Simulation summary

Calculations on Au4NI(100) surface in No. 119 (10.8 Å thick layer) with r2SCAN yield a mean nearest-neighbour distance of 2.193 Å, a distance between the top and bottom atomic planes of the slab of 10.07 Å and a minimum interatomic distance of 2.017 Å.
With PBEsol, we obtain for Ag substituting for Zn in ZnGeN2 in R3m (1 in 7) a unit cell dimension a of 3.187 Å, a cell length c of 15.98 Å, an avg. dopant–NN distance (4 neighbors) of 2.158 Å and a relative change in volume per atom of 1.622 %.
With PBE0@PBE, we obtain for a freestanding sheet of WMoSeTe3 in No. 6 (1 ML) (remark: doubtful) an ionisation energy of 5.49 eV.
Calculations on a freestanding sheet of HfTiGe2Te8 in No. 8 (2L) with rVV10 yield a computed energy band gap of 0.35 eV.
Calculations on a neutral Mg vacancy (next to 4 Ga and 4 K) in K2Mg3Ga3 in R3m (32-atom cell) with PBEsol yield a mean outward NN displacement Δr around the defect of -0.135 Å and a maximum displacement of a host atom from its unrelaxed position of 0.648 Å.
With PBE+D3(BJ), we obtain for NbWSe4 in No. 59 a mean density of states in a window of roughly ±0.4 eV centred on E_F of 0.460 states/eV per atom.
Calculations on TaWN2(11-20) surface in No. 156 (7.6 Å thick layer) with PBE (remark: doubtful: the cells may differ in a second way, such as a distortion that only some of them made, so their differences needn't come from the stated change) yield a mean density of states in a window of roughly ±0.2 eV centred on E_F of 0.442 states/eV per atom.
With r2SCAN, we obtain for the (11-20) surface of Cd4HgS5 in R3m (8.3 Å film) a surface energy σ of 0.40 J m⁻².
Calculations on neutral O_i in HgIn in No. 166 (supercell of 32 atoms, under mercury-rich conditions) with PBE (remark: doubtful) yield a formation energy of -1.70 eV.
Calculations on a freestanding sheet of TiSnS2Se2 in No. 6 (1 ML) with LDA yield a mean density of states in a window of roughly ±0.2 eV centred on E_F of 0.184 states/eV per atom.
Calculations on Sn2SSe3 in No. 8 with PBE+D3(BJ) yield a formation energy of -0.40 eV atom⁻¹.
With PBE, we obtain for tungsten diphosphide(100) surface in No. 12 (3.7 Å thick layer) (remark: doubtful: it includes the strain energy of another functional's geometry) a surface energy σ of 1.54 J m⁻².
With PBEsol, we obtain for the (11-20) surface of RuRh in P-6m2 (6.7 Å film) a mean nearest-neighbour distance of 2.569 Å, a distance between the top and bottom atomic planes of the slab of 5.224 Å and a minimum interatomic distance of 2.524 Å.
Calculations on silica(010) surface in No. 33 (7.1 Å thick layer) with PBE yield a computed energy band gap of 3.55 eV. Measurements on bulk SiO2 (phase not stated) find a band gap of 9.0 eV (indirect).
Calculations on WRe in No. 65 with WC yield a mean density of states in a window of roughly ±0.4 eV centred on E_F of 0.827 states/eV per atom.
With PBEsol, we obtain for Cs2PbSnI3Cl3 in No. 47 an electron band mass of 0.19 m₀.
Calculations on Cd3SeTe2 in Imm2 with r2SCAN yield a formation energy of -0.62 eV atom⁻¹.
With HSE06+D3(BJ), we obtain for Ca4Bi2O in I4/mmm a computed energy band gap of 1.40 eV.
Calculations on Cs4SnGeCl12 in No. 166 with LDA (remark: doubtful: it includes the strain energy of another functional's geometry) yield a formation energy of -1.70 eV atom⁻¹.
Calculations on MgZnHf2O6 in R3 with r2SCAN yield a formation energy of -3.25 eV atom⁻¹.
With LDA, we obtain for NbWO4 in No. 65 a mean density of states in a window of roughly ±0.2 eV centred on E_F of 0.484 states/eV per atom.
Calculations on a neutral Ba vacancy (site 1 of 2) in Ba3MgNb2O9 in P-3m1 (30-atom cell) with r2SCAN yield a net spin magnetisation per cell of 1.998 μB and a maximum local spin moment of 0.371 μB.
With HSE06, we obtain for a freestanding sheet of Sb2SSeTe in No. 11 (2L) an electron affinity of 4.45 eV.
Calculations on P substituting for Si (site 4 of 5) in Sn3Si5 in R3m (under +1.6% of biaxial strain in the (0001) plane, 1 in 20) with LDA yield a mean density of states in a window of roughly ±0.4 eV centred on E_F of 0.116 states/eV per atom.
Calculations on bismuth oxyselenide(101) surface in No. 139 (3.7 Å thick layer) with PBE yield an ionisation energy of 5.13 eV. In experiments on Bi2O2Se (I4/mmm), the ionisation energy is 5.1 eV (n-type, valence band level).
Calculations on a freestanding sheet of WSSe in No. 12 (2L) with HSE06@PBE yield an ionisation energy of 5.26 eV.
Calculations on the (100) surface of Na2BiSbO4 in C2 (11.8 Å film) with PBE yield a mean nearest-neighbour distance of 2.124 Å, a distance between the top and bottom atomic planes of the slab of 10.84 Å and a minimum interatomic distance of 1.985 Å.
With PBEsol, we obtain for CrB-type CaSi in Cmcm an average volume per atom of 23.0 A^3/atom. Experimentally, it has a volume of 24.22 Å³/atom (diffraction).
With HSE06@PBE, we obtain for CdZnSSe(11-20) surface in No. 156 (4.1 Å thick layer) an electron affinity of 3.42 eV.
With B3LYP+D3(BJ), we obtain for the (11-20) surface of delafossite CuGaO2 in R-3m (8.9 Å film) a computed energy band gap of 2.48 eV. In experiments on bulk CuGaO2 (R-3m), the band gap is 2.55 eV (powder, optical absorption).
Calculations on AuBe(001) surface in No. 198 (11.6 Å thick layer) with r2SCAN yield a mean density of states in a window of roughly ±0.2 eV centred on E_F of 0.201 states/eV per atom.
Calculations on Ba2Mg in I4/mcm with PBEsol yield a mean density of states in a window of roughly ±0.2 eV centred on E_F of 1.507 states/eV per atom, an isotropic shear modulus μ (Hill approximation) of 9.81 GPa, an E_Hill of 24.81 GPa, an elastic modulus C11 of 29.09 GPa, an elastic modulus C12 of 15.08 GPa and an elastic modulus C13 of 11.13 GPa.